{"compound": "TiPt6In", "space_group": "#123", "system": "neutral V_Ti center, supercell of 32 atoms", "method": "r²SCAN", "mean outward NN displacement Δr around the defect [Å]": -0.006, "largest displacement magnitude among host-lattice atoms [Å]": 0.031}
{"compound": "PdNi2Ag3In9", "space_group": "#156", "system": "neutral V_Ni center (next to 3 Ag and 8 In), 45-atom supercell, referenced to the pure elements", "method": "MACE-MPA-0 (machine-learned potential)", "defect formation energy [eV]": 0.4}
{"compound": "Zr3C2S", "space_group": "P63/mmc", "method": "HSE", "D(E) averaged from about 0.4 eV below to about 0.4 eV above E_F [states/eV per atom]": 0.171}
{"compound": "Pt3Al2 (0001) surface", "space_group": "#194", "system": "film 19.4 angstroms in thickness", "method": "r²SCAN+SOC", "calculated band gap E_g [eV]": 0.0}
{"compound": "D022 NbAl3", "method": "MS2", "D(E) averaged from about 0.4 eV below to about 0.4 eV above E_F [states/eV per atom]": 0.169}
{"compound": "SrScHfPt2", "space_group": "I-4m2", "method": "GGA-PBEsol", "volume per atom [Å^3/atom]": 23}
{"compound": "Ruddlesden–Popper Sr3Ti2O7", "space_group": "I4/mmm", "system": "Re substituting for Sr (9-fold site), 1 in 12", "method": "HISS", "calculated widest band gap in the vicinity of the Fermi level [eV]": 1.863, "calculated energy gap between occupied and unoccupied states [eV]": 1.312, "total magnetic moment per cell [μ_B]": 1, "largest local magnetic moment (spin contribution) [μ_B]": 0.508, "measured": "undoped Sr3Ti2O7 (I4/mmm): band gap = 3.44 eV (powder, 295 K, diffuse reflectance)"}
{"compound": "Ta3Al2C (001) surface", "space_group": "#213", "system": "film 8.8 angstroms in thickness", "method": "LDA", "remark": "doubtful: it includes the strain energy of another functional's geometry", "surface formation energy [J/m^2]": 3.3}